Calculated properties

rigid-ion Morse (force field) run on rhombohedral MgZnO₂ (space group R-3m, no. 166), under uniaxial strain of +2.4% in the [0001] direction finished: total energy per atom referenced to zero strain = 4.717 meV/atom, uniaxial stress (tension positive) = 6.861 GPa
rVV10 run on monoclinic NbMoS₄ (space group Cm, no. 8) finished: bulk modulus B = 55 GPa
DFT (PBE) run on cinnabar-phase CdTe, +0.75% (0001) biaxial strain finished: volume = 32.2 Å³/atom [observed: unstrained CdTe (F-43m): volume 34.01 Å³/atom (diffraction)]
MACE-MPA-0 (machine-learned potential) run on orthorhombic CdPbSn (space group Fmmm, no. 69) finished: E_form = 0.05 eV/atom
r2SCAN+rVV10 run on trigonal Mo₂S₃Se (space group P3m1, no. 156) finished: theoretical electronic band gap = 0.00 eV [observed: Mo2S3Se (alloy, P63/mmc): optical gap 1.79 eV (1 layer, photoluminescence)]
DFT (PBEsol) run on α-Si₃N₄, -1% (0001) biaxial strain finished: cell parameter a = 7.696 angstrom, lattice constant c = 5.668 angstrom, crystal density = 3.205 g/cm³, average nearest-neighbour interatomic distance = 1.726 angstrom, minimum first-shell distance around Si = 1.721 angstrom, d_max from Si to its first coordination shell = 1.748 angstrom [observed: unstrained Si3N4 (α, P31c): density 3184 kg/m³; unstrained Si3N4 (α, hexagonal, P31c): a = 7.8 Å]
DFT (PBEsol) run on hexagonal MoIr (space group P-6m2, no. 187) finished: crystal density = 16.49 g/cm³, average nearest-neighbour interatomic distance = 2.727 angstrom, cell parameter a = 2.748 angstrom, lattice constant c = 4.437 angstrom, avg. NN distance at the Ir site (12 neighbors) = 2.738 angstrom
DFT-LDA run on rhombohedral Sc₃GaO₆ (space group R3, no. 146), 8 GPa finished: relative volume change = -3.592 %
DFT-LDA run on Ag3Cu2NiSb2 (space group Amm2) finished: electronic density of states near the Fermi level (within about 0.2 eV) = 0.364 states/eV per atom
PW91 run on rhombohedral HfZr₃O₈ (space group R-3m, no. 166) finished: harmonic mean of the directional hole effective masses = 0.713 m_0
DFT (PBE) run on tetragonal GeSn₂N₄ (space group I-42d, no. 122) finished: E_form = 0.27 eV/atom
revPBE+D3(BJ) run on monoclinic NaLiAl₂O₄ (space group Pc, no. 7) (remark: doubtful: it includes the strain energy of another functional's geometry) finished: E_form = -2.64 eV/atom
DFT (PBE) run on hexagonal GaN, under uniaxial strain of +1% in the [1-100] direction finished: cell parameter a = 3.241 angstrom, lattice constant c = 5.236 angstrom, crystal density = 5.877 g/cm³, average nearest-neighbour interatomic distance = 1.971 angstrom, minimum first-shell distance around N = 1.971 angstrom, d_max from N to its first coordination shell = 1.977 angstrom [observed: unstrained GaN (hexagonal, P63mc): a = 3.19, c = 5.18 Å; unstrained GaN (wurtzite, P63mc): density 6.1 g/cm³ (300 K)]
WC run on tetragonal Ba₂ZrTiO₆ (space group P4mm, no. 99) (remark: doubtful: it includes the strain energy of another functional's geometry) finished: energy relative to the P4/mmm phase = -8.18 meV/atom
DFT (PBEsol) run on rhombohedral Mg₄CePtAg₂ (space group R-3m, no. 166), under uniaxial strain of -0.5% in the [11-20] direction (remark: doubtful) finished: electronic density of states near the Fermi level (within about 0.2 eV) = 1.568 states/eV per atom
DFT (PBE) run on fcc Mg (remark: doubtful) finished: mean carrier speed at the Fermi energy = 11.55 10⁵ m/s, energy relative to the P63/mmc phase = -1.72 meV/atom